When Zn2GeO4 (zinc orthogermanate) in I-42d is calculated with rigid-ion Morse (force field), the volume per atom is 12.0 Å³ per atom. Measurements on Zn2GeO4 (R-3) find a volume of 13.41 Å³/atom (diffraction).
When ZrIr6Al5 in Cmmm is calculated with DFT-r2SCAN, the DOS within ~0.4 eV of E_F is 0.259 states/eV per atom.